First-principles data

| Formula | Space group | System | Theory | Result | measured |
|---|---|---|---|---|---|
| ordered MoS$_{0.25}$Se$_{1.5}$Te$_{0.25}$ | P3m1, trigonal | substitutional Cl on the Se site (Cl$_\text{Se}$) (site 2 of 6), 1 in 24 | r2SCAN+D3(BJ) | length of lattice vector a 3.304 Å; c 26.13 Å; mean dopant–neighbour distance over the 3 closest atoms 2.480 Å; change in average atomic volume -0.526 % | - |
| ordered Sc$_{0.5}$In$_{0.25}$Ga$_{0.25}$N | Pmmm, orthorhombic | - | DFT (r2SCAN) | length of lattice vector a 3.142 Å; b lattice parameter 4.528 Å; c 6.327 Å | - |
| RhBiS | P2$_{1}$3, cubic | - | hybrid DFT (HSE06) | length of lattice vector a 6.135 Å; crystal density 9.892 g/cm^3; average distance from each atom to its closest neighbor 2.500 Å; average bond length from Bi to its 4 closest atoms 2.649 Å | a = 6.138 Å (pyrite-type derivative, 298 K), density = 9.88 g/cm³ (pyrite-type derivative, 298 K, X-ray density) |
| geikielite (MgTiO3) | R-3 | Pb substituting for Mg, 1 in 8 | hybrid DFT (HSE06) | length of lattice vector a 5.107 Å; c 14.08 Å; mean dopant–neighbour distance over the 6 closest atoms 2.396 Å; change in average atomic volume 4.142 % | - |
| Sr2Bi2O7 | Imma | As substituting for Bi (site 1 of 2), 1 in 8 | hybrid DFT (HSE06) | length of lattice vector a 7.695 Å; b lattice parameter 10.66 Å; c 7.816 Å; mean dopant–neighbour distance over the 6 closest atoms 1.871 Å; change in average atomic volume -2.803 % | - |
| half-Heusler ZrNiGe | - | substitutional B on the Ge site (B$_\text{Ge}$), 1 in 8 | DFT (r2SCAN) | length of lattice vector a 5.824 Å; mean dopant–neighbour distance over the 4 closest atoms 2.496 Å; change in average atomic volume -1.655 % | - |
| Ti$_{3}$MoCo$_{2}$Si$_{3}$ | Amm2, orthorhombic | substitutional Mn on the Ti site (Mn$_\text{Ti}$) (site 2 of 2), 1 in 12 | DFT (r2SCAN) | length of lattice vector a 3.455 Å; b lattice parameter 10.74 Å; c 6.519 Å; mean dopant–neighbour distance over the 11 closest atoms 2.721 Å; change in average atomic volume -0.336 % | - |
| ordered SrCuGe$_{0.5}$Si$_{0.5}$ | P4mm, tetragonal | - | DFT (r2SCAN) | length of lattice vector a 4.333 Å; c 7.054 Å; crystal density 5.053 g/cm^3; average distance from each atom to its closest neighbor 2.697 Å; average bond length from Cu to its 4 closest atoms 2.502 Å | - |
| LiCdPSe$_{4}$ | I$\bar{4}$, tetragonal | substitutional Zn on the Li site (Zn$_\text{Li}$), 1 in 5 | DFT (r2SCAN) | length of lattice vector a 6.203 Å; c 9.743 Å; mean dopant–neighbour distance over the 4 closest atoms 2.480 Å; change in average atomic volume -1.604 % | - |
| Ba2AuCu | - | (11-20) film, about 9 Å thick | DFT (PBEsol) | length of lattice vector a 7.878 Å; b lattice parameter 8.465 Å; average distance from each atom to its closest neighbor 2.897 Å; vertical distance between the top and bottom atoms 6.755 Å | - |
| LaY$_{2}$Sc$_{2}$ | - | (101) slab, about 12 Å thick (on the ordered crystal's own axes) | DFT (PBEsol) | length of lattice vector a 9.123 Å; b lattice parameter 9.783 Å; average distance from each atom to its closest neighbor 3.175 Å; vertical distance between the top and bottom atoms 10.61 Å | - |
| Al7As5Sb2 | R3m | Ge substituting for Al (site 7 of 7), 1 in 21 | DFT (r2SCAN) | length of lattice vector a 4.125 Å; c 70.73 Å; mean dopant–neighbour distance over the 4 closest atoms 2.621 Å; change in average atomic volume 0.533 % | - |
| CaScB$_{4}$ | P6/mmm, hexagonal | substitutional Lu on the Sc site (Lu$_\text{Sc}$), 1 in 4 | DFT (r2SCAN) | length of lattice vector a 3.204 Å; c 7.583 Å; mean dopant–neighbour distance over the 12 closest atoms 2.551 Å; change in average atomic volume 1.408 % | - |
| FeCo$_{2}$Ge$_{2}$ | Pmma, orthorhombic | substitutional Zn on the Co site (Zn$_\text{Co}$) (11-fold site), 1 in 12 | DFT (r2SCAN) | length of lattice vector a 5.003 Å; b lattice parameter 3.802 Å; c 6.751 Å; mean dopant–neighbour distance over the 11 closest atoms 2.558 Å; change in average atomic volume 1.330 % | - |
| TaNbRu$_{5}$Co | P4/mmm, tetragonal | - | DFT (PBEsol) | length of lattice vector a 3.826 Å; c 7.580 Å | - |
| WMo$_{2}$SnS$_{8}$ | P$\bar{6}$m2, hexagonal | substitutional Br on the S site (Br$_\text{S}$) (site 1 of 4), 1 in 24 | r2SCAN+D3(BJ) | length of lattice vector a 3.285 Å; c 24.61 Å; mean dopant–neighbour distance over the 3 closest atoms 2.657 Å; change in average atomic volume 0.980 % | - |
| TiTaMoAl | P4mm, tetragonal | - | DFT (r2SCAN) | length of lattice vector a 3.275 Å; c 6.106 Å; crystal density 8.920 g/cm^3; average distance from each atom to its closest neighbor 2.751 Å; separation of the closest pair of atoms 2.731 Å | - |
| Si5Ge4Sn | Cm | - | DFT (r2SCAN) | length of lattice vector a 13.19 Å; b lattice parameter 3.981 Å; c 9.771 Å | - |
| calcium metavanadate (CaV$_{2}$O$_{6}$) | C2/m, monoclinic | - | DFT (PBEsol) | length of lattice vector a 10.46 Å; b lattice parameter 3.616 Å; c 7.165 Å; lattice angle β of the conventional cell 101.8 deg | a = 10.063, b = 3.674, c = 7.04 Å (powder, synchrotron X-ray diffraction, on the paper's own axes) |
| AuSnSb | F$\bar{4}$3m, cubic | - | DFT (r2SCAN) | length of lattice vector a 6.789 Å | - |
| CrPt$_{6}$Ga | P4/mmm, tetragonal | substitutional Pb on the Ga site (Pb$_\text{Ga}$), 1 in 4 | DFT (r2SCAN) | length of lattice vector a 3.928 Å; c 7.866 Å; mean dopant–neighbour distance over the 12 closest atoms 2.856 Å; change in average atomic volume 1.937 % | - |
| MgPt$_{6}$Ga | P4/mmm, tetragonal | - | DFT (r2SCAN) | length of lattice vector a 3.922 Å; c 7.821 Å | - |
| InSn$_{3}$Bi | P2$_{1}$/m, monoclinic | - | DFT (PBEsol) | length of lattice vector a 7.800 Å; b lattice parameter 4.026 Å; c 8.735 Å; crystal density 8.305 g/cm^3; average distance from each atom to its closest neighbor 3.266 Å; lattice angle β of the conventional cell 97.56 deg | - |
| Bi$_{16}$Se$_{11}$Cl | R3m, rhombohedral | - | r2SCAN+D3(BJ) | length of lattice vector a 8.623 Å; c 40.16 Å | - |